Sr(OH)2 (Pnma); r²SCANh; cell length a 9.825 Å; b-axis lattice constant 3.910 Å; c lattice constant 6.035 Å
PrLuSe3 (Cmcm); r²SCANh; cell length a 4.037 Å; b-axis lattice constant 13.115 Å; c lattice constant 9.955 Å; vs observed: a = 4.005, b = 12.996, c = 9.865 Å (193 K, diffraction, on the paper's own axes)
potassium triniobate (Cmcm); revPBE+D3; cell length a 3.806 Å; b-axis lattice constant 21.393 Å; c lattice constant 8.999 Å; vs observed: a = 3.799, b = 21.16, c = 8.903 Å (diffraction, on the paper's own axes)
EuCdGeSe4 (Ama2); r2SCAN; cell length a 10.770 Å; b-axis lattice constant 10.653 Å; c lattice constant 6.719 Å; vs observed: a = 10.752, b = 10.627, c = 6.674 Å (293 K, X-ray diffraction, on the paper's own axes)